rhombohedral Ni9YLa2 [R-3m], +3.38% shear strain between [0001] and [1-100] | PET-OMat-S (machine-learned potential) | E_strain: 2.350 meV per atom | τ: 1.495 GPa
hexagonal ordered GaTe0.5Se0.5 [P-6m2] | evGW@r²SCAN | computed electronic band gap: 1.51 eV [measured: GaTe0.5Se0.5 (alloy, monoclinic, C2/m): band gap = 1.8 eV (nanostructure, photoluminescence)]
C6H7NO3 [P21/m], at 1.5 GPa | HSE03 | electron effective mass: 2.45 m_0
tetragonal GaRu2La2Si [P4mm] | HSE06 hybrid DFT | enthalpy of formation: -0.79 eV atom⁻¹
La2Ni2Au [Cmmm], -1.6% biaxial strain in the (001) plane | r2SCAN meta-GGA | volume: 21.1 Å^3/atom
tetragonal Ir2Nb3 [P4/mmm], on the lattice of V3Ir2 | LAK (remark: doubtful) | electronic DOS in a window of about ±0.2 eV centered on the Fermi energy: 0.692 states/eV per atom
orthorhombic NbAlO4 [Cmcm] | BLYP | electron effective mass: 2.65 m_0
orthorhombic ZnBa2AsSb [Cmc21] | HSE06 hybrid DFT | density: 5.149 g/cc | mean nearest-neighbor separation: 2.852 Å | lattice constant a: 4.567 Å | lattice parameter b: 19.67 Å | c: 7.708 Å | average Ba-site bond length (first coordination sphere): 3.659 Å
orthorhombic CS2 [Cmce], at 4 GPa | HSE06+D3(BJ) (remark: doubtful) | electron effective mass: 0.53 m_0
tetragonal EuSe2 [I4/mmm] | GGA-PBEsol | volume: 23.4 Å^3/atom
Sb2O3 [P63mc] | TM | volume: 13.5 Å^3/atom [measured: Sb2O3 (Fd-3m): volume = 17.10 Å³/atom (diffraction)]
orthorhombic Pt5Co [Cmmm] | PBEsol+SOC | magnetic moment per atom: 0.52 Bohr magnetons per atom
trigonal GaB2NP2 [P3m1] | SOGGA | volume: 11.6 Å^3/atom
cubic CaSiO3 perovskite [Pm-3m], at 3 GPa | DFT-LDA | electron effective mass: 0.43 m_0
tetragonal GaPd2Mn [I4/mmm] | DFT-LDA | magnetic moment per atom: 0.98 Bohr magnetons per atom
rhombohedral Ga2Co3Ge2 [R-3m] | r2SCAN meta-GGA | density: 8.604 g/cc | mean nearest-neighbor separation: 2.400 Å | lattice constant a: 3.979 Å | c: 19.49 Å | Ge-site bond length averaged over the 7 nearest neighbours: 2.424 Å
orthorhombic GaTi5 [Cmmm] | GGA-PBEsol | volume: 16.0 Å^3/atom
cubic IrNb3 [Pm-3n], -2.4% biaxial strain in the (111) plane | HSE06 hybrid DFT | computed electronic band gap: 0.00 eV [measured: unstrained IrNb3 (Pm-3n): band gap = 0 eV (a metal, no gap)]
monoclinic MgSr3Ba4Si4 [Pm] | PBEsol+D3(BJ) (remark: doubtful: the gap is so narrow that the bands may be crossed or inverted) | computed electronic band gap: 0.04 eV
Sr3PtAl2InSi2 [Amm2] | DFT-LDA (remark: doubtful: it includes the strain energy of another functional's geometry) | enthalpy of formation: -0.61 eV atom⁻¹
Cs2Zn2AsP [P-6m2] | AM05 (remark: doubtful: it includes the strain energy of another functional's geometry) | enthalpy of formation: -0.36 eV atom⁻¹
elpasolite TbNaCs2Cl6 | GGA-PBEsol | lattice constant a: 10.68 Å | density: 3.604 g/cc | mean nearest-neighbor separation: 2.859 Å [measured: a = 10.764 Å (powder X-ray diffraction)]
tetragonal Ni7Fe2Mn5 [P4/mmm] | HSE06 hybrid DFT | magnetic moment per atom: 2.39 Bohr magnetons per atom
Sc3InO [Pm-3m], +1.5% uniaxial strain along [111] | LAK | electronic DOS in a window of about ±0.2 eV centered on the Fermi energy: 0.741 states/eV per atom | E_strain: 1.693 meV per atom | stress along the uniaxial loading direction (positive for tension): 2.494 GPa